Computed values

hexagonal close-packed Lu, under 1 GPa; DFT (PBEsol); lattice parameter a: 3.425 Å; length of lattice vector c: 5.318 Å; ρ$_{calc}$: 10.76 g/cc; mean nearest-neighbor separation: 3.313 Å; minimum first-shell distance around Lu: 3.313 Å; longest Lu bond length in the first coordination shell: 3.425 Å; vs lab value: Lu (hcp, P63/mmc) at ambient pressure: a = 3.505, c = 5.549 Å (297 K), density 9.84 g/cm³
B$_{2}$PSb in R3m; DFT (PBEsol) (remark: doubtful: the gap is so narrow that the bands may be inverted); hole eff. mass (directional harmonic avg.): 0.253 mₑ
rock salt LiBr in Fm$\bar{3}$m; GW (G0W0@PBE); computed band-gap energy: 7.37 eV; vs lab value: band gap 7.6 eV (rock salt, mostly low-temperature values)
tetragonal InLiO$_{2}$, +2% (001) biaxial strain; PBE+D3; computed direct gap E$_{g}$,dir: 2.158 eV
SnNi$_{2}$Hf in Fm$\bar{3}$m, fixed TiNi$_{2}$Sn cell; DFT (PBEsol); electronic density of states near the Fermi level (within about 0.2 eV): 0.481 states/eV per atom; mean Fermi speed: 4.215 10⁵ m/s; polycrystalline shear modulus in the Voigt-Reuss-Hill approximation: 72.51 GPa; Young's modulus (Voigt–Reuss–Hill average): 197.7 GPa; single-crystal elastic constant C11: 291.0 GPa; single-crystal elastic constant C12: 215.5 GPa
GaBP2 in P-4m2, -1.5% biaxial strain in the (001) plane; optB88-vdW; computed direct gap E$_{g}$,dir: 0.886 eV
Al$_{3}$P$_{2}$N in Cmc2$_{1}$; r2SCAN meta-GGA (remark: doubtful); average electron effective mass: 0.36 mₑ
ordered Mg$_{0.5}$Zn$_{0.5}$S$_{0.5}$Se$_{0.5}$ in P3m1, under 1.5 GPa; HSE06@PBE; computed direct gap E$_{g}$,dir: 2.806 eV
cubic BN, under 4 GPa; DFT (PBEsol) (remark: without LO-TO splitting); top zone-centre optical mode: 1062 cm^-1; vs lab value: BN (zinc blende (cubic), F-43m) at ambient pressure: highest zone-centre phonon 1056 cm⁻¹ (Raman scattering)
BiTlTe$_{2}$ in R$\bar{3}$m; DFT (PBEsol); volume: 33.8 Å³ per atom
cubic Laves phase LaRh$_{2}$; r2SCAN meta-GGA; electronic density of states near the Fermi level (within about 0.2 eV): 0.445 states/eV per atom
CdCaC$_{2}$O$_{6}$ in R$\bar{3}$; DFT (PBEsol); average electron effective mass: 0.85 mₑ
half-Heusler MgLiN; GW (G0W0@PBE); computed band-gap energy: 3.63 eV; vs lab value: MgLiN (alloy, Fm-3m): band gap 3.2 eV (photoacoustic spectroscopy)
beta′-AgMg, +1.5% (001) biaxial strain; r2SCAN meta-GGA (remark: doubtful: the k-mesh, or the interpolation on it, may be too coarse); avg. in-plane stress (+ = tension): 1.084 GPa
rock-salt MgS in Fm-3m, at 10 GPa; DFT (PBEsol); Tr(κ$_{L}$)/3 at 300 K: 42.60 W m⁻¹ K⁻¹; isotopically pure lattice thermal conductivity κ$_{pure}$ at 300 K, averaged over x, y and z: 45.63 W m⁻¹ K⁻¹
ZnO, under biaxial strain of +1% in the (0001) plane, other dimensions fixed; HSE06@PBE; computed band-gap energy: 2.54 eV; vs lab value: unstrained ZnO (P63mc): band gap 3.37 eV (powder, 10 K, photoluminescence)